At the PBEsol level, the barium strontium silver sulfide Ba3SrAg4S6 (space group #8) shows a lowest zone-center optical phonon frequency (negative if imaginary) of 41.68 cm⁻¹.
According to HSE06, the vanadium tantalum niobium carbide VTa3Nb2C3 (space group #156) (remark: doubtful: it includes the strain energy of another functional's geometry) has an E_f of -0.69 eV atom⁻¹.
According to HSE06, Mg2B (space group P-3m1) has a lowest zone-center optical phonon frequency (negative if imaginary) of 79.20 cm⁻¹.
According to r²SCAN+rVV10, 1T-manganese diselenide (+0.75% isotropic strain within the (0001) plane) has a cell volume per atom of 21.0 Å³ per atom. When unstrained MnSe2 (Pa-3) is measured, the volume is 22.02 Å³/atom (diffraction).
According to HLE17, the calcium scandium gallium telluride Ca2Sc3GaTe8 (space group #6) has a direction-averaged hole mass mh (harmonic mean) of 0.685 m_e.
At the PET-OMAD-S (machine-learned potential) level, the titanium indium aluminum carbide Ti2InAlC (space group #123) shows a lowest zone-center optical phonon frequency (negative if imaginary) of 161.9 cm⁻¹.
At the PBEsol level, the indium aluminum tungsten oxide InAlWO6 (space group #163) shows a Debye temperature ΘD from the average sound velocity of 511.6 K.
At the PBEsol level, the magnesium cadmium oxide MgCd2O3 (space group #9) shows an E_f of -1.55 eV atom⁻¹.
According to optB86b-vdW, Fe2Pd4CuPt (space group Cmmm) has a net magnetic moment μ of 0.95 μ_B/atom.
According to SOGGA11, Ag3PS4 (space group P-43m) (+1% biaxial strain in the (111) plane) has a lowest zone-center optical phonon frequency (negative if imaginary) of 14.15 cm⁻¹.
According to r2SCAN, Be2Zn2SeS3 (space group #8) has a cell volume per atom of 17.6 Å³ per atom.
According to HSE03, intermetallic Pt2PdSn (space group #123) has a mean density of states in a window of roughly ±0.4 eV centred on EF of 0.231 states/eV per atom.
According to r2SCAN, the cesium cadmium sulfide Cs2CdS2 (space group #72) (remark: without LO-TO splitting) has a highest optical phonon frequency at Γ of 269 cm⁻¹.
At the PBEsol level, HfTiNbIn (space group P4mm) shows a cell volume per atom of 19.1 Å³ per atom.
At the r2SCAN level, Sr2OS (space group #166) (lattice fixed to that of Ba2OS) shows a computed electronic band gap of 2.86 eV.
According to HSE06, the indium aluminum oxide InAlO3 (space group #31) has a cell volume per atom of 16.7 Å³ per atom.
According to LDA, the niobium silver chloride Nb2AgCl12 (space group #2) has a cell volume per atom of 22.4 Å³ per atom.
According to BEEF-vdW, the sodium germanide Na5Ge2 (space group #166) has a computed electronic band gap of 0.00 eV.
According to r2SCAN, the gallium aluminum nitride GaAl4N5 (space group #44) (+1% [100] uniaxial strain, lateral dimensions fixed) has a computed minimum direct band gap of 3.801 eV.
According to HSE06, the gold silver chloride AuAgCl6 (space group #149) has a computed minimum direct band gap of 0.911 eV and a direction-averaged hole mass mh (harmonic mean) of 0.841 m_e.
According to MACE-MPA-0 (machine-learned potential), zinc blende mercury(II) telluride (-1.5% isotropic strain within the (001) plane) has a total energy per atom referenced to zero strain of 2.042 meV per atom and a mean in-plane stress σ∥ (positive = tensile) of -0.589 GPa.
According to r2SCAN, Li2YO6I (space group R-3) (at 8 GPa) (remark: without LO-TO splitting) has a highest optical phonon frequency at Γ of 800 cm⁻¹.
According to PBEsol, the cesium gallium telluride CsGaTe2 (space group #2) has a lowest zone-center optical phonon frequency (negative if imaginary) of 16.56 cm⁻¹, a direction-averaged optical dielectric constant of 5.718 and a zero-frequency electronic refractive index (directional average) of 2.391.
According to vdW-DF3-opt2, the calcium aluminum arsenide CaAl2As2 (space group #166) (remark: doubtful: the gap is so narrow that the bands may be inverted) has an electron effective mass of 0.34 m_e.
According to BLYP, the strontium scandium silver selenide SrScAgSe3 (space group #63) has an E_f of -1.52 eV atom⁻¹.
According to HSE06, intermetallic NbW3 (space group #131) has a computed electronic band gap of 0.00 eV.
At the PBEsol level, intermetallic Zr2CuPdAl2 (space group #12) shows a computed electronic band gap of 0.00 eV.
According to PET-MAD-S 1.6 (machine-learned potential), AlIn3 (space group P63/mmc) has a cell volume per atom of 23.5 Å³ per atom.
According to GFN1-xTB (tight binding), the gallium aluminum arsenide GaAl2As3 (space group #119) has a cell volume per atom of 22.4 Å³ per atom.
At the r²SCAN+SOC level, Ca2PtAu (space group Amm2) shows a mean density of states in a window of roughly ±0.2 eV centred on EF of 0.354 states/eV per atom and a Fermi-surface average of vF of 6.159 10⁵ m/s.
According to rVV10, MoSbBi (space group #139) (under an applied pressure of 4 GPa) (remark: doubtful) has a mean density of states in a window of roughly ±0.2 eV centred on EF of 0.571 states/eV per atom.
At the r2SCAN level, NaGeCl3 (space group #161) (+1.5% isotropic strain within the (0001) plane) shows an out-of-plane strain normal to (0001) of -1.276 %.